Computed values

| Formula | Space group | System | experiment | Functional | Remark | Largest spin moment on one atom [μB] |
|---|---|---|---|---|---|---|
| (110)-oriented monoclinic CaV₃O₈ surface | C2/m | 4.7 Å film | - | hybrid DFT (HSE06) | - | 0.849 |
| (110)-oriented orthorhombic TiVO₄ surface | Pmc2₁ | 10.4 Å film | - | BEEF-vdW | - | 1.011 |
| cotunnite HfO2 | Pnma | Mn substituting for Hf, 1 in 8 | - | DFT (r2SCAN) | doubtful: differences from other cells or methods may come from unequal k-meshes, smearings or other settings | 2.695 |
| (100)-oriented tetragonal Pu₂Ni₂Sn surface | P4/mbm | 3.5 Å film | - | DFT (r2SCAN) | not the ground state; doubtful: the result may have an error that comes from the set-up or the analysis | 4.883 |
| NbOBrI2 | C2 | neutral Br vacancy, 30-atom cell | - | DFT-PBEsol | doubtful: differences from other cells or methods may come from unequal k-meshes, smearings or other settings | 0.413 |
| Na2MnGeO4 | Pc | - | - | DFT (r2SCAN) | - | 4.177 |
| tetragonal Fe₂TlSe₂ | I4/mmm | - | - | DFT (r2SCAN) | - | 3.263 |
| (112̄0)-oriented trigonal Cr₂InCl₆ surface | P3̄1m | 9.3 Å film | - | hybrid DFT (HSE06) | - | 3.413 |
| monoclinic NiVO₄ | C2/c | - | - | DFT-PBEsol | - | 0.729 |
| cubic Y₂MnS₄ | Fd3̄m | - | - | TASK | - | 4.497 |
| trigonal CsMnBiCl₆ | P312 | neutral V_Cl, 27-atom cell | - | DFT (LDA) | - | 4.768 |
| HfGeN2O | Cm | C substituting for N (next to 2 Ge and 1 Hf), 1 in 14 | - | hybrid DFT (HSE06) | doubtful: two programs disagree under PBEsol | 0.548 |
| (112̄0)-oriented rhombohedral FrRuF₆ surface | R3̄m | 4.1 Å film | - | DFT-PBEsol | - | 1.721 |
| monoclinic Y₃Ag₄InS₈ | C2/m | Co_Ag (site 1 of 3), 1 in 8 | - | DFT-PBEsol | - | 1.903 |
| (110)-oriented Heusler TaCo₂Ga surface | - | 4.2 Å film | - | hybrid DFT (HSE06) | - | 1.514 |
| trigonal Ba₅Ta₄O₁₅ | P3̄m1 | Re_Ta (3-fold site), 1 in 4 | - | DFT (r2SCAN) | doubtful: differences from other cells or methods may come from unequal k-meshes, smearings or other settings | 0.883 |
| monoclinic LiCoPO₄ | C2/c | - | LiCoPO4 (olivine, orthorhombic, Pnma): ordered moment 3.54 μB (single crystal, for Co, 2 K, single-crystal neutron diffraction) | DFT-PBEsol | - | 2.548 |
| CuAsF5 | C2/c | - | - | PBEsol+D3(BJ) | not the ground state; doubtful | 0.627 |
| RbCl | R3m | S substituting for Cl (site 2 of 2), 25% S | - | DFT-PBEsol | doubtful: differences from other cells or methods may come from unequal k-meshes, smearings or other settings | 0.928 |
| tetragonal PrSF | P4/nmm | - | - | DFT-PBEsol | - | 1.926 |
| (001)-oriented orthorhombic BiMnO₃ surface | Pnma | 5.4 Å film | - | DFT (r2SCAN) | - | 3.343 |
| α-quartz SiO2 | P3121 | neutral Si vacancy, 27-atom cell | - | DFT-PBEsol | doubtful | 0.828 |
| (112̄0)-oriented hexagonal EuAuAs surface | P6₃/mmc | 8.8 Å film | - | hybrid DFT (HSE06) | - | 6.955 |
| Mn2CoAl | F-43m | - | - | GAM | - | 3.581 |